{"compound": "AsHBr₂", "space_group": "P2₁", "method": "r2SCAN+D4", "density [g/cm³]": 3.96, "energy above competing phases [meV/atom]": 26}
{"compound": "Li₂BaSnSe₄", "space_group": "I4̄2m", "method": "r2SCAN+rVV10", "calculated least direct gap [eV]": 2.06, "measured": "band gap = 2.18 eV (powder)"}